{"formula": "C₅H₇BrO₂Pd", "sg": "P1̄", "xc": "r2SCAN + spin-orbit coupling", "valence spin splitting [meV]": 0.00, "valence spin splitting coefficient α [eV Å]": 0.00, "conduction spin splitting [meV]": 0.00, "conduction spin splitting coefficient α [eV Å]": 0.00}
{"formula": "Tl₃Zn₂NiF₉", "sg": "P3̄m1", "xc": "r2SCAN+U", "distance to the next valence band of its spin [eV]": 0.00}
{"formula": "Ba₅Pd₂Ag", "sg": "I4/mcm", "xc": "r2SCAN", "plasma frequency [eV]": 1.61, "rms Fermi velocity [×10⁵ m/s]": 2.42, "resistivity times mean free path [×10⁻¹⁶ Ω m²]": 49.9, "lowest plasma frequency [eV]": 1.37, "highest plasma frequency [eV]": 2.01, "resistivity times mean free path along best axis [×10⁻¹⁶ Ω m²]": 32.5}
{"formula": "NaAgFeCl5", "sg": "C2/c", "xc": "r2SCAN+U+rVV10", "volume [Å³/atom]": 26}
{"formula": "HfTiNbAu", "sg": "P4mm", "xc": "r2SCAN", "quadrupole coupling size (Ti) [MHz]": 11.3, "highest NQR line (Ti) [MHz]": 2.42, "field gradient Vzz (Nb) [×10²¹ V/m²]": 9.84, "field gradient's asymmetry (Nb)": 0.00, "quadrupole coupling size (Nb) [MHz]": 76.2, "highest NQR line (Nb) [MHz]": 12.7}
{"formula": "NpNiAsN", "sg": "P4/nmm", "xc": "r2SCAN", "sizes of spin moments (with spin-orbit coupling, Np) [μB]": 2.40, "sizes of spin moments (with spin-orbit coupling, N) [μB]": 0.21}
{"formula": "BaCaAu2P2", "sg": "P-3m1", "xc": "r2SCAN", "states at the Fermi level per eV per atom of its element (Ba 5d)": 0.24, "states at the Fermi level per eV per atom of its element (Ca 3d)": 0.025, "states at the Fermi level per eV per atom of its element (Au 5d)": 0.018, "states at the Fermi level per eV per atom of its element (P 3p)": 0.047}
{"formula": "BaYIn₂", "sg": "P4/mmm", "xc": "r2SCAN", "formation energy [eV/atom]": -0.6}
{"formula": "tau-Ni₂₁Sn₂B₆", "xc": "r2SCAN", "states at Fermi level with spin-orbit coupling [per eV per atom]": 0.55}
{"formula": "Fr₂NaScCl₆", "sg": "Fm3̄m", "xc": "HSE06", "calculated band gap [eV]": 5.6}
{"formula": "Rh₂GaSn", "sg": "P4/mmm", "xc": "r2SCAN", "interband ε2 (0.5 eV)": 48, "interband ε2 (0.75 eV)": 45, "interband ε2 (1 eV)": 37, "interband ε2 (1.25 eV)": 23, "interband ε2 (1.5 eV)": 18, "interband ε2 (2 eV)": 19}
{"formula": "La₂Mg₃Sn₂", "sg": "C2/m", "xc": "r2SCAN", "states at Fermi level with spin-orbit coupling [per eV per atom]": 0.65}
{"formula": "RbNdP₄O₁₂", "sg": "C2/c", "observed": "volume = 13.67 Å³/atom (diffraction)", "xc": "r2SCAN", "volume [Å³/atom]": 14}
{"formula": "CuCdRhF₆", "sg": "P4₂nm", "xc": "HSE06", "calculated band gap [eV]": 1.5}
{"formula": "K₂VCl₄", "sg": "I4/mmm", "xc": "r2SCAN+U+rVV10", "electron effective mass [m_e]": 1.30}
{"formula": "La₃Rh₇Zn₂", "sg": "R3̄m", "xc": "r2SCAN", "elastic constant (C11) [GPa]": 223, "elastic constant (C12) [GPa]": 118, "elastic constant (C13) [GPa]": 98.7, "elastic constant (C33) [GPa]": 238, "elastic constant (C44) [GPa]": 34.7, "elastic constant (C14) [GPa]": 13.5}
{"formula": "Rb₂Au₂ZrTe₄", "sg": "C222", "xc": "r2SCAN+rVV10 shifted to the HSE06 gap", "refractive index at long wavelengths": 2.74, "electronic permittivity": 7.52, "refractive index at 589 nm": 3.38, "birefringence at long wavelengths": 0.048, "birefringence at 589 nm": 0.145, "onset of direct absorption at 1 per μm [eV]": 2.01}
{"formula": "FrNi₂Se₃", "sg": "R3̄m", "xc": "HSE06", "calculated band gap [eV]": 1.0}
{"formula": "RbAuThSe3", "sg": "Cmcm", "xc": "HSE06", "calculated least direct gap [eV]": 2.47, "calculated band gap with spin-orbit coupling [eV]": 2.40, "calculated least direct gap with spin-orbit coupling [eV]": 2.40}
{"formula": "Ag₆Al", "sg": "I4/mmm", "xc": "r2SCAN", "volume [Å³/atom]": 17}
{"formula": "Ba₃Au₅", "sg": "Cmcm", "xc": "r2SCAN", "mean Bader charge (Ba) [e]": 1.34, "mean Bader charge (Au) [e]": -0.80}
{"formula": "Sr₂Au₄In₂Ga", "sg": "I4/mmm", "xc": "r2SCAN", "wavelength (dip in reflectance) [nm]": 440, "reflectance (dip in reflectance) [%]": 57}
{"formula": "ZnIn2GaSn2", "sg": "Ibam", "xc": "r2SCAN", "colour CIELAB (L*)": 92, "colour CIELAB (a*)": 0.00, "colour CIELAB (b*)": 0.00, "colour CIELAB (C*)": 0.00}
{"formula": "Y₈RhPd₂", "sg": "C2/m", "xc": "r2SCAN", "elastic constant (C44) [GPa]": 27.6, "elastic constant (C55) [GPa]": 12.4, "elastic constant (C66) [GPa]": 26.8, "elastic constant (C15) [GPa]": -5.1, "elastic constant (C25) [GPa]": 1.0, "elastic constant (C35) [GPa]": -10.2}